Simulation summary

Formula & Space group & System & experiment & Method & Result \\
\hline
face-centered cubic Pt & - & - & - & DFT-PBEsol & DOS within ~0.2 eV of E$_F$ 1.713 states/eV per atom; avg. Fermi velocity v$_F$ 4.503 10⁵ m/s \\
V$_3$Se$_4$S$_2$ & - & freestanding sheet & - & DFT-PBE & DOS within ~0.2 eV of E$_F$ 0.555 states/eV per atom; spin polarization ratio near the Fermi energy -7.63 %; maximum local spin moment 0.476 Bohr magnetons \\
MoReTe$_4$ & P$\bar{6}$m2 & - & - & DFT (LDA) & DOS within ~0.2 eV of E$_F$ 0.648 states/eV per atom; maximum local spin moment 0.000 Bohr magnetons \\
ScAu$_2$ & I4/mmm & - & melting point = 1865 K (polycrystal, high-temperature DTA) & DFT-PBEsol & DOS within ~0.2 eV of E$_F$ 0.354 states/eV per atom; avg. Fermi velocity v$_F$ 5.750 10⁵ m/s; melting point 1717 K \\